Simulation summary

Task: estimate the BLYP result for zinc-blende BP (F-43m) (-1.2% uniaxial strain along [001]).
Answer: computed energy gap 1.34 eV
Measurements on unstrained BP (F-43m) find a band gap of 2.0 eV (300 K).